Simulation summary

According to PET-OMat-S (machine-learned potential), CoNiGeSi in Pmc2$_{1}$ has a lowest optical phonon at the zone centre (negative if imaginary) of 127.3 cm⁻¹.

According to DFT-r2SCAN, a substitutional Al impurity at the In site (Al$_\text{In}$) (4-fold site) in TlSe-type indium(II) telluride (dopant: Al, 6.25%) has a lattice constant a of 8.608 Å, a lattice constant c of 7.161 Å, a mean distance from the doped site to its 4 nearest neighbours of 2.660 Å and a change in volume per atom of -0.535 %.

At the optB88-vdW level, RuNbO4 in Cmmm shows a density of states within about 0.2 eV of the Fermi level of 0.662 states/eV per atom.

At the DFT-PBEsol level, the (100) surface of ordered Ga$_{0.8}$Al$_{0.2}$P$_{0.2}$As$_{0.8}$ in I$\bar{4}$m2 (thickness t = 8.0 Å) shows a mean distance to the nearest neighbour of 2.408 Å, a distance between the film's outermost nuclei of 6.611 Å and a shortest distance between two atoms of 2.325 Å.

At the DFT-PBEsol level, a neutral F interstitial (F$_\text{i}$) in ordered Al$_{0.5}$Ga$_{0.5}$B$_{2}$N$_{3}$ in Pm (periodic cell with 24 atoms) shows a calculated widest gap near the Fermi level of 2.504 eV and a calculated gap between filled and empty levels of 0.000 eV.

According to DFT-r2SCAN, chalcopyrite AgInS2 in I-42d has a formation energy of -0.58 eV per atom.

At the PET-OMAD-S (machine-learned potential) level, WP2 in C2/m shows a volume of 14.5 Å³ per atom. As measured, it has a volume of 14.60 Å³/atom (diffraction).

At the PET-OMat-S (machine-learned potential) level, the (11$\bar{2}$0) surface of Ag$_{2}$CeAs$_{2}$ in P$\bar{3}$m1 (thickness t = 8.7 Å) shows a surface energy of 0.77 J/m².

According to DFT-PBEsol, a substitutional F impurity at the O site (F$_\text{O}$) (site 1 of 3) in ordered Hf$_{0.25}$Ti$_{0.75}$O$_{2}$ in C222 (1-in-24 replacement) has a calculated widest gap near the Fermi level of 2.578 eV and a calculated gap between filled and empty levels of 0.000 eV.

According to PBE0@PBE, the (10$\bar{1}$1) surface of BaCd$_{2}$P$_{2}$ in P$\bar{3}$m1 (thickness t = 3.4 Å) has a calculated smallest direct gap of 2.433 eV. In experiments on bulk BaCd2P2 (P-3m1), the band gap is 1.46 eV (powder, photoluminescence).

At the SCAN level, a sheet of ordered GeS$_{0.5}$Se$_{0.5}$ in Pmc2$_{1}$ (2 monolayers) (remark: doubtful) shows an electron affinity of 3.45 eV.

According to DFT-PBE, a neutral vacant In site (Va$_\text{In}$) in wurtzite indium(III) nitride in P6$_{3}$mc (periodic cell with 36 atoms) has a net spin moment of the cell of 3.074 μB and a largest spin moment on one atom of 0.556 μB.